First-principles data

1. Sc3YB2N6 (space group No. 8): PBE (remark: doubtful: it includes the strain energy of another functional's geometry) ΔE_f -1.32 eV per atom
2. ordered Mg0.25Zn0.75S0.5Te0.5 (space group No. 156): r2SCAN calculated minimum direct band gap 1.020 eV
3. ordered Hf0.5Zr0.5N (space group No. 123), +2% biaxial strain in the (001) plane: PBE (remark: without LO-TO splitting) top zone-centre optical mode 507 1/cm
4. CaIr2As2 (space group No. 139): PBEsol (remark: without LO-TO splitting) top zone-centre optical mode 270 1/cm
5. ilmenite-type ZnGeO3, +1% uniaxial strain along [1-100]: PBE calculated bandgap 2.04 eV
6. Au2BiInO4 (space group P-3m1): vdW-DF-cx (remark: doubtful: the gap is so narrow that the bands may be inverted) direction-averaged hole mass m_h (harmonic mean) 1.512 m_0
7. rock-salt NaF, -0.75% biaxial strain in the (111) plane: PBE E_strained − E_unstrained 0.588 meV per atom, direction-averaged in-plane stress σ_ip (positive for tension) -0.703 GPa
8. ordered Sc0.75In0.25N (space group No. 166), -4.5% uniaxial strain along [0001]: PBEsol mean lateral strain ε_lat 1.013 %
9. In3PAs2 (space group P3m1), +2% uniaxial strain along [0001]: GFN1-xTB (tight binding) softest optical mode frequency at q = 0 (negative if unstable) 22.10 1/cm
10. ordered Hf0.25Ti0.75O2 (space group No. 21), +2.4% uniaxial strain along [010]: GLLB-SC calculated minimum direct band gap 4.699 eV
11. In2Ga2AlSb5 (space group R3m), -0.75% biaxial strain in the (0001) plane: MACE-MPA-0+D3(BJ) (machine-learned potential) volume per atom 30.7 Å^3/atom
12. MoPN3 (space group No. 38): MACE-MPA-0 (machine-learned potential) volume per atom 14.1 Å^3/atom
13. wurtzite HgTe, -1.2% biaxial strain in the (11-20) plane: Stillinger-Weber (force field) (remark: without LO-TO splitting) top zone-centre optical mode 173 1/cm; vs experimental value: HgTe (zinc blende, F-43m): highest zone-centre phonon = 116 cm⁻¹ (film, 1.5 K, resonant Raman scattering)
14. WSSe, sheet, -1.2% biaxial strain in its plane: WC E_strained − E_unstrained 4.811 meV per atom, average in-plane stress σ_2D (+ tensile, − compressive) -2.116 N/m
15. PbGe3 (space group No. 156): PBEsol (remark: without LO-TO splitting) top zone-centre optical mode 261 1/cm
16. Ba3SnS5 (space group No. 140), +1% biaxial strain in the (001) plane: PBEsol direction-averaged hole mass m_h (harmonic mean) 0.731 m_0, E_strained − E_unstrained 0.822 meV per atom, direction-averaged in-plane stress σ_ip (positive for tension) 0.506 GPa
17. Pb2Ga2Te5 (space group No. 164): SCAN (remark: doubtful: it includes the strain energy of another functional's geometry) ΔE_f -0.19 eV per atom
18. SbPN2Cl4 (space group No. 8): PET-OMat-S+D3(BJ) (machine-learned potential) modulus of rigidity (Hill average) 6.21 GPa, VRH Young's modulus 15.07 GPa, Poisson's ratio ν_H in the Hill approximation 0.214
19. CaMg14Zr (space group P-6m2): PBEsol volume per atom 23.3 Å^3/atom
20. GaAl2P2As (space group Imm2), +1.5% shear strain between [001] and [100]: r2SCAN calculated minimum direct band gap 1.892 eV
21. RuCoVSi6 (space group I4mm): PBE N(E) within ~0.2 eV of E_F 0.409 states/eV per atom
22. ordered W0.5Mo0.5S2, sheet: GFN1-xTB (tight binding) direction-averaged hole mass m_h (harmonic mean) 1.170 m_0
23. KVAs (space group No. 129): LDA N(E) within ~0.2 eV of E_F 0.854 states/eV per atom
24. rock-salt SnSe (space group Fm-3m): MACE-MPA-0 (machine-learned potential) modulus of rigidity (Hill average) 19.92 GPa, VRH Young's modulus 52.46 GPa, elastic stiffness c11 109.2 GPa, elastic stiffness c12 16.87 GPa, elastic stiffness c44 10.44 GPa, Poisson's ratio ν_H in the Hill approximation 0.317; vs experimental value: SnSe (Pnma): shear modulus = 9.7 GPa (ultrasonic pulse echo); SnSe (α, Pnma): Young's modulus = 39 GPa, Poisson's ratio = 0.22
25. KPd2O3 (space group No. 166), +1% biaxial strain in the (0001) plane: PBE out-of-plane strain normal to (0001) -0.637 %
26. CsSnClI2 (space group Pmmm), -0.5% uniaxial strain along [010]: PBE conduction-band effective mass 0.79 m_0
27. HfNb2VC4 (space group No. 160), +1% biaxial strain in the (0001) plane, other dimensions held: PBE calculated bandgap 0.00 eV
28. ordered Mo0.5W0.5Te2 (space group No. 187): rVV10 ΔE_f -0.08 eV per atom
29. LuAgSe2 (space group No. 19), -1.2% uniaxial strain along [100]: r2SCAN calculated minimum direct band gap 1.594 eV
30. AgCu3Co2Sn2 (space group Amm2): LDA magnetization M 0.09 μB per atom
31. ordered Mg0.5Zn0.5O (space group No. 156), P3m1 order with 12% unlike pairs: PBE+D3(BJ) configurational energy relative to the ordered P3m1 structure containing 25% unlike pairs 1.035 meV per atom
32. ZrTaNb2N4 (space group No. 187): PET-MAD-S 1.6 (machine-learned potential) volume per atom 11.0 Å^3/atom